{"compound": "Rb2Br3ClF2", "space_group": "I4mm, #107", "method": "DFT-r2SCAN", "volume [Å³/atom]": 29.3}
{"compound": "bismuth monobromide", "space_group": "C2/m, #12", "method": "r2SCAN+rVV10", "volume [Å³/atom]": 34.6}
{"compound": "LiRu2Si2", "space_group": "I4/mmm", "method": "DFT-r2SCAN", "volume [Å³/atom]": 15.7}
{"compound": "bromine trichloride", "space_group": "R-3, #148", "method": "r2SCAN+rVV10", "volume [Å³/atom]": 28.6}
{"compound": "CuNiCo2O4", "space_group": "P2/m, #10", "method": "r2SCAN+U", "volume [Å³/atom]": 9.6}
{"compound": "PbIBr", "space_group": "P21/m", "method": "rev-vdW-DF2", "volume [Å³/atom]": 39.0}
{"compound": "SrZnSb2", "space_group": "Pnma", "method": "r2SCAN+rVV10", "volume [Å³/atom]": 27.6, "experiment": "volume = 28.08 Å³/atom (diffraction)"}
{"compound": "BaSr2SiO5", "space_group": "I4/mcm, #140", "method": "DFT-r2SCAN", "volume [Å³/atom]": 14.9}
{"compound": "AcCu2Al2", "space_group": "I4/mmm", "method": "DFT-r2SCAN", "volume [Å³/atom]": 19.8}
{"compound": "sodium hydrosulfide", "space_group": "P21/m, #11", "method": "r2SCAN+rVV10", "volume [Å³/atom]": 16.4}
{"compound": "LiCaAs", "space_group": "Pnma, #62", "method": "DFT-r2SCAN", "volume [Å³/atom]": 20.5}
{"compound": "LaSb2O4I", "space_group": "P4/mmm, #123", "method": "r2SCAN+rVV10", "volume [Å³/atom]": 18.1}